cubanite (CuFe₂S₃) | vdW-DF3-opt2 (remark: in its own antiferromagnetic order) | net moment 0.00 μB/atom
Mn5Si3-type Zr₅Si₃ | optB88-vdW | longitudinal speed of sound 6.36 km/s | transverse speed of sound 3.70 km/s | Debye temperature 455 K; vs expt.: Debye temperature 434 K (calorimetric, low-temperature specific heat)
alpha-NiS | HSE06+D3 (remark: D3 may have made this false) | spin moment of Ni 1.44 μB; vs expt.: ordered moment 1.66 μB (for Ni, 4.2 K, neutron powder diffraction)
columbite-type NiNb₂O₆ | r2SCAN+D4 | lattice constant a 14.056 Å | lattice constant b 5.687 Å | lattice constant c 5.018 Å; vs expt.: a = 14.032, b = 5.687, c = 5.033 Å (diffraction, on the paper's own axes)
RbAuCl₄ in C2/c, #15 | BLYP | volume 35.8 Å³/atom; vs expt.: volume 29.33 Å³/atom (diffraction)
Cs₂W₃O₉(TeO₃) in P6₃, #173 | DFT (r2SCAN) (remark: of the electrons alone, at long wavelengths) | refractive index 2.02 | birefringence 0.160
BaCrO4 in Pnma | SCAN (remark: from a calculation that gave no moduli) | elastic constant C11 96.8 GPa | elastic constant C12 49.3 GPa | elastic constant C13 42.3 GPa | elastic constant C33 111 GPa | elastic constant C44 0.1 GPa | elastic constant C66 19.7 GPa
alpha-As₂Te₃ in C2/m, #12 | r2SCAN, corrected for spin-orbit coupling | energy of formation 0.01 eV/atom; vs expt.: formation enthalpy -37.7 kJ/mol, or -0.0781 eV/atom (monoclinic, 298.15 K)
chlorargyrite (AgCl), on the r2SCAN structure | HSE06 with spin-orbit coupling | calculated least direct gap 4.51 eV; vs expt.: smallest direct gap 5.15 eV (single crystal, direct transition at zone centre)
tetragonal TlInTe₂ | DFT (LDA) | lattice constant a 8.287 Å | lattice constant c 7.045 Å; vs expt.: a = 8.478, c = 7.186 Å (diffraction)
Th3P4-type La₃S₄ | AM05 | lattice constant a 8.621 Å; vs expt.: a = 8.73 Å
alpha-Zn₃P₂ | DFT (PBE) | energy of formation -0.21 eV/atom; vs expt.: formation enthalpy -173 kJ/mol (give or take 0.022, from black phosphorus, at 298 K, from electromotive forces of galvanic cells)